First-principles data

When unstrained CS2 (Cmce) is measured, the highest zone-centre phonon is 1530 cm⁻¹ (ATR infrared). DFT-LDA predicts that CS₂ (P4₂/mnm) ((001) biaxial strain, ε = +2.25%) (remark: without LO-TO splitting) has a maximum zone-center phonon frequency (no LO-TO splitting) of 1534 cm-1.
SevenNet-0 (machine-learned potential) gives U₂NBiSe₂ (P4̄m2) (remark: without LO-TO splitting) a maximum zone-center phonon frequency (no LO-TO splitting) of 172 cm-1.
SevenNet-0+D3(BJ) (machine-learned potential) gives Sr₂YO₃F (P4/nmm) (remark: without LO-TO splitting) a maximum zone-center phonon frequency (no LO-TO splitting) of 608 cm-1.
PET-OMat-S (machine-learned potential) gives Ca₂IrZnC (P4/mmm) (remark: without LO-TO splitting) a maximum zone-center phonon frequency (no LO-TO splitting) of 763 cm-1.